PET-OMat-S (machine-learned potential) run on MgPt5Sn (space group P4/mmm) finished: volume = 17.4 Å³ per atom
PET-OMAD-S (machine-learned potential) run on KMg4PAs2 (space group P4/mmm), 1 GPa finished: volume = 23.3 Å³ per atom
PBEsol run on Ba2MnGa2O6 (space group R-3m), 5 GPa finished: volume = 13.7 Å³ per atom
r2SCAN run on MnAu7 (space group I4/mmm) finished: volume = 17.4 Å³ per atom
rev-vdW-DF2 run on Zr3PtS4Te4 (space group P2/m) finished: volume = 25.8 Å³ per atom
PBEsol run on Hf3VC3N (space group R3m) finished: volume = 11.2 Å³ per atom
r2SCAN run on ordered Mg0.25Zn0.25Hg0.5Se0.25Te0.75 (space group Aem2) finished: volume = 31.4 Å³ per atom
PET-OMat-S (machine-learned potential) run on Co2Ga2Ge (space group P-3m1) finished: volume = 13.8 Å³ per atom
r2SCAN+rVV10 run on W2Pb2S5Se3 (space group P3m1) finished: volume = 22.3 Å³ per atom
HSE12s run on FePt3Cu2 (space group P4/mmm) finished: volume = 13.8 Å³ per atom
rVV10 run on C7H3ClN2O2 (space group P-1), 3 GPa finished: volume = 10.5 Å³ per atom; vs measured: C7H3ClN2O2 (P-1) at ambient pressure: volume 12.91 Å³/atom (294 K, diffraction)
PBEsol run on TiAu3 (space group Pmmn) finished: volume = 16.4 Å³ per atom
r2SCAN run on ordered CdS0.6Te0.4 (space group Imm2), (010) plane strained biaxially by +1.5% finished: volume = 29.4 Å³ per atom
r2SCAN run on ordered Ba0.5Sr0.5CoRh2In4 (space group P2/m) finished: volume = 21.6 Å³ per atom
r2SCAN+rVV10 run on Ba3Sr2CaPd3Ag3 (space group C2), (100) plane strained biaxially by -2% finished: volume = 29.1 Å³ per atom
HSE06+D3 run on H6SeSBr2 (space group R3m), -0.5% biaxial strain in the (0001) plane finished: volume = 16.5 Å³ per atom